{"compound": "AuBi2", "space_group": "Fm-3m", "method": "r²SCAN+rVV10", "remark": "metallic, and in good metals electrons carry most of the heat", "Pugh's ductility index (B/G)": 13.1, "longitudinal sound velocity [km s⁻¹]": 2.64, "S-wave velocity VS [km s⁻¹]": 0.69, "mean sound speed [km s⁻¹]": 0.79, "TD [K]": 77, "minimum lattice thermal conductivity κ_min [W/mK]": 0.24}
{"compound": "Mn2ZnF6", "space_group": "Pnnm", "method": "r²SCAN+U", "Pugh's ductility index (B/G)": 2.76, "longitudinal sound velocity [km s⁻¹]": 4.59, "S-wave velocity VS [km s⁻¹]": 2.27, "mean sound speed [km s⁻¹]": 2.55, "TD [K]": 320, "minimum lattice thermal conductivity κ_min [W/mK]": 0.90}
{"compound": "SnInY", "space_group": "Cmcm", "method": "DFT (r2SCAN)", "Drude plasma frequency [eV]": 4.68, "rms Fermi velocity ⟨v_F²⟩^(1/2) [×10⁵ m/s]": 6.32, "ρ0 × λ [×10⁻¹⁶ Ω m²]": 16.1, "smallest intraband plasma frequency [eV]": 3.82, "highest plasma frequency ωp in any direction [eV]": 5.96, "product of resistivity and electron mean free path along the most favourable axis [×10⁻¹⁶ Ω m²]": 10.8}
{"compound": "TiGa2Ba3O8", "space_group": "P-3m1", "method": "DFT (r2SCAN)", "hole eff. mass (ab plane) [mₑ]": 3.4, "hole eff. mass (c direction) [mₑ]": 11}
{"compound": "CaPd2Al3", "space_group": "P6/mmm", "method": "DFT (r2SCAN)", "CIE L*": 83, "a*": 3, "CIE 1976 b* coordinate": 11, "CIE 1976 a,b chroma": 12}
{"compound": "PtCaSi2", "space_group": "Cmcm", "method": "DFT (r2SCAN)", "unscreened Drude plasma energy [eV]": 5.04, "lowest of the three principal unscreened plasma energies [eV]": 3.53, "energy of the lowest plasmon mode [eV]": 16.69, "quasi-static Q_LSPR (−ε1/ε2) at 633 nm": 0.14, "solar energy absorption of an opaque layer [%]": 44, "T_lum (film thickness 10 nm) [%]": 44}
{"compound": "K8I3BrCl4", "space_group": "R-3m", "method": "r²SCAN+rVV10", "K 3p orbital occupancy per atom": 6.0, "VBM-referenced center of mass of the occupied K 3p partial DOS [eV]": -12.18, "I 5p orbital occupancy per atom": 5.7, "VBM-referenced center of mass of the occupied I 5p partial DOS [eV]": -0.59, "Br 4p orbital occupancy per atom": 5.8, "VBM-referenced center of mass of the occupied Br 4p partial DOS [eV]": -0.99}
{"compound": "YSn3Se6", "space_group": "P21/m", "method": "r²SCAN+rVV10", "⟨q_Bader⟩(Y) [e]": 1.93, "⟨q_Bader⟩(Sn) [e]": 1.10, "⟨q_Bader⟩(Se) [e]": -0.87}
{"compound": "BaYSi4N7", "space_group": "P63mc", "expt.": "optical gap = 4.9 eV (for creating an exciton, at an unstated temperature, by diffuse reflectance)", "method": "hybrid DFT (HSE06)", "theoretical electronic band gap [eV]": 4.20}
{"compound": "C18H10Cl2N2", "space_group": "P21/c", "method": "r²SCAN+rVV10", "electron effective mass along [010] [mₑ]": 1.7, "electron m* (∥ c) [mₑ]": 22}
{"compound": "NbSrSi2O7", "space_group": "C2", "method": "DFT (r2SCAN)", "modulus of elasticity in shear [GPa]": 64.2, "E [GPa]": 168, "Poisson's ratio (μ)": 0.31, "density ρ [g/cm³]": 4.18, "hydrostatic bulk modulus [GPa]": 140, "AU": 1.8}
{"compound": "Rh2MnGa", "space_group": "Fm-3m", "method": "DFT (r2SCAN)", "theoretical electronic band gap [eV]": 0.00}
{"compound": "IrLa8Ge2", "space_group": "C2/m", "method": "DFT (r2SCAN)", "La–Ir nearest-neighbor distance [angstrom]": 2.85, "La–Ge nearest-neighbor distance [angstrom]": 3.13}
{"compound": "NiZn2SeO6", "space_group": "C2/c", "method": "r²SCAN+U", "band gap pressure coefficient [meV/GPa]": 27.1, "theoretical derivative of the band gap with respect to ln V [eV]": -4.42, "theoretical dE_g^dir/d ln V [eV]": -3.81, "logarithmic derivative of the magnetic moment with respect to volume": -0.01, "hydrostatic bulk modulus [GPa]": 164}
{"compound": "V2TaTe6", "space_group": "C2/m", "method": "r²SCAN+rVV10", "V–Te nearest-neighbor distance [angstrom]": 2.65, "Ta–Te nearest-neighbor distance [angstrom]": 2.75}
{"compound": "Pt2AuAl", "space_group": "P4/mmm", "method": "DFT (r2SCAN)", "⟨q_Bader⟩(Pt) [e]": -0.80, "⟨q_Bader⟩(Au) [e]": -0.44, "⟨q_Bader⟩(Al) [e]": 2.05}
{"compound": "InNi8Sc3", "space_group": "R3m", "method": "DFT (r2SCAN)", "In 5p orbital occupancy per atom": 2.5, "barycentre of the filled part of the In 5p band referenced to the Fermi energy [eV]": -3.84}
{"compound": "V12IrAl3", "space_group": "Pmmm", "system": "193Ir Mössbauer spectrum", "method": "DFT (r2SCAN)", "isomeric shift of iridium referred to Ir metal [mm/s]": 2.55}
{"compound": "Er3B5O12", "space_group": "Pmna", "method": "DFT (r2SCAN)", "conduction-band effective mass [mₑ]": 1.60}
{"compound": "Ag2CdSnS4", "space_group": "I-42m", "method": "r²SCAN+rVV10", "bulk elastic modulus [GPa]": 61}
{"compound": "MgCo4Ga5", "space_group": "P4/mmm", "method": "DFT (r2SCAN)", "⟨q_Bader⟩(Mg) [e]": 1.52, "⟨q_Bader⟩(Co) [e]": -0.32, "⟨q_Bader⟩(Ga) [e]": -0.05}
{"compound": "C12H8P8", "space_group": "P-1", "method": "r²SCAN+rVV10", "density-of-states mass of conduction electrons [mₑ]": 1.9, "300 K effective density of conduction-band states NC [cm⁻³]": 6.8e+19, "energy separation between the two lowest conduction bands [eV]": 0.29, "effective mass of holes [mₑ]": 3.2, "valence band DOS mass [mₑ]": 5.7, "Nv at 300 K [cm⁻³]": 3.4e+20}
{"compound": "Aurivillius-phase strontium bismuth tantalate", "space_group": "Cmc21", "expt.": "electronic permittivity = 5.3; SrBi2Ta2O9 (Cmc21): refractive index = 2.25 (film, at 1064 nm)", "method": "r²SCAN shifted to the HSE06 gap", "refractive index in the long-wavelength limit": 2.20, "ε∞": 4.85, "refractive index at 589 nm": 2.27, "Δn(λ → ∞)": 0.018, "Δn at 589 nm": 0.020, "V-number": 26}
{"compound": "Na3LiMo2O8·6H2O", "space_group": "R3c", "method": "DFT (r2SCAN)", "band gap pressure coefficient [meV/GPa]": -4.4, "theoretical derivative of the band gap with respect to ln V [eV]": 0.14, "theoretical dE_g^dir/d ln V [eV]": 0.23, "hydrostatic bulk modulus [GPa]": 31.3}
{"compound": "SnTl2K2Cl6", "space_group": "C2/m", "method": "r²SCAN+rVV10", "ΔEf [eV atom⁻¹]": -1.57}
{"compound": "Mn4BaO8", "space_group": "I4/m", "method": "r²SCAN+U", "average Bader volume of Ba [Å^3]": 21.1, "average Bader volume of Mn [Å^3]": 7.3, "average Bader volume of O [Å^3]": 11.7}
{"compound": "YAm5N6", "space_group": "C2/m", "method": "DFT (r2SCAN)", "Drude plasma frequency [eV]": 1.97, "rms Fermi velocity ⟨v_F²⟩^(1/2) [×10⁵ m/s]": 1.68, "ρ0 × λ [×10⁻¹⁶ Ω m²]": 23.0, "smallest intraband plasma frequency [eV]": 1.83, "highest plasma frequency ωp in any direction [eV]": 2.15, "product of resistivity and electron mean free path along the most favourable axis [×10⁻¹⁶ Ω m²]": 19.9}
{"compound": "Sc5Ir4Cu", "space_group": "P4/mmm", "method": "DFT (r2SCAN)", "modulus of elasticity in shear [GPa]": 76.1, "E [GPa]": 196, "Poisson's ratio (μ)": 0.29, "density ρ [g/cm³]": 10.5, "hydrostatic bulk modulus [GPa]": 154, "AU": 0.04}
{"compound": "In2Ti6N", "space_group": "I4/mmm", "method": "DFT (r2SCAN)", "modulus of elasticity in shear [GPa]": 66.5, "E [GPa]": 171, "Poisson's ratio (μ)": 0.29, "density ρ [g/cm³]": 6.07, "hydrostatic bulk modulus [GPa]": 134, "AU": 1.2}
{"compound": "Tl2U2HfSe6", "space_group": "C2/m", "method": "r²SCAN+rVV10", "theoretical electronic band gap [eV]": 0.11}
{"compound": "plutonium arsenide", "space_group": "Fm-3m", "method": "r²SCAN+rVV10", "reflectance trough wavelength [nm]": 400, "reflectance at the local minimum of the reflection spectrum [%]": 29}
{"compound": "Ir4TiMg3", "space_group": "P4/mmm", "method": "DFT (r2SCAN)", "Mg–Ir nearest-neighbor distance [angstrom]": 2.65, "Ti–Ir nearest-neighbor distance [angstrom]": 2.65}